Simulation summary

| Crystal | Symmetry | System | Method | Remark | Result | expt. |
|---|---|---|---|---|---|---|
| S2Se6Sn3Ti | P3m1 | - | r2SCAN+D3(BJ) | - | a-axis lattice constant 3.722 Å; c-axis lattice parameter 24.43 Å | - |
| InN2SbTi4 | P-6m2 | (11-20) surface, 7.9 Å thick | r2SCAN+D3(BJ)-ATM | - | theoretical VBM–CBM gap 0.00 eV | - |
| In | P63/m | (0001) surface, 9.8 Å film | HSE | - | theoretical VBM–CBM gap 0.00 eV | bulk In (I4/mmm): band gap = 0 eV (a metal, no gap) |
| CaCu2Si | P6_3/mmc | (10-10) surface, 7.0 Å thick | HSE | doubtful | WF 3.19 eV | - |
| I2Mg2Se | P-3m1 | - | r2SCAN+D3(BJ) | - | average volume per atom 28.1 Å³/atom | - |
| MgSnP2O8 | C2/m | Si substituting for P, 1 in 6 | HSE12s | - | theoretical HOMO-LUMO gap 2.997 eV; total magnetization of the cell 1 μB; largest atomic spin magnetic moment 0.740 μB | - |
| Cs3AgF4 | Immm | (100) surface, 10.1 Å film | GGA-PBEsol | - | conduction band minimum below the vacuum level 1.61 eV | - |
| CaCoP2Rh | I-4m2 | - | PET-OMat-S (machine-learned potential) | - | bulk elastic modulus 112 GPa | - |
| MgY2Pt3Ge4 | P-4m2 | neutral Y vacancy, 30-atom cell, from the pure elements | r²SCAN | - | energy of formation 4.49 eV | - |
| AsBa2La2Sb | Cmcm | - | r²SCAN | - | mean bond length at the As site for 9-fold coordination 3.464 Å | - |
| Sr2RuNiSi2 | P-4m2 | - | HSE12s | - | average volume per atom 23.8 Å³/atom | - |
| Ca3AgIn2 | P4/mmm | (110) surface, 7.8 Å film | GGA-PBEsol | - | theoretical VBM–CBM gap 0.00 eV | - |
| Ag2Ba3Zn4 | C2/m | (110) surface, 8.6 Å thick | BEEF-vdW | doubtful: it includes the strain energy of another functional's geometry | γ_surf 0.58 J/m2 | - |
| As2NRu2Sr2 | C2/m | Sb_{As} center, site fraction 1/8 | r²SCAN | - | substitution energy E_sub 0.69 eV | - |
| FeNi2Pt2 | R3m | (11-20) surface, 6.6 Å thick | optB88-vdW | - | net spin moment 1.02 μB per atom | - |
| Co2Cu5 | C2/m | (100) surface, 4.1 Å thick | HSE | doubtful: the cells may be in different spin or electronic states, so their differences needn't come from the stated change | WF 4.42 eV | - |